First-principles data

We ran HSE on ReTi₂V₉ [Cmmm, No. 65] (+2% biaxial strain in the (010) plane) and found that its cell volume per atom is 13.9 Å3/atom. When In₄TiZr₃Sc₄ [C2/m, No. 12] is calculated with HISS, the cell volume per atom is 22.3 Å3/atom. We ran GGA-PBEsol on HfVAl [P4/nmm] and found that its cell volume per atom is 16.8 Å3/atom. We ran SevenNet-0 (machine-learned potential) on CsIF6 [R-3m] and found that its cell volume per atom is 24.0 Å3/atom. We ran LDA on CuNiBa₂ [Amm2, No. 38] and found that its cell volume per atom is 26.0 Å3/atom. When Rh₃V [P6₃/mmc, No. 194] is calculated with r²SCAN, the cell volume per atom is 13.4 Å3/atom. Experimentally, Rh3V (Pm-3m) has a volume of 13.66 Å³/atom (diffraction). When GaYLaSi [F-43m, No. 216] is calculated with r2SCAN+D3(BJ), the cell volume per atom is 23.8 Å3/atom. We ran PET-MAD-S 1.6+D3(BJ) (machine-learned potential) on Sn₂HfO₆ [P-31m, No. 162] (+2.4% uniaxial strain along [0001]) and found that its cell volume per atom is 12.1 Å3/atom.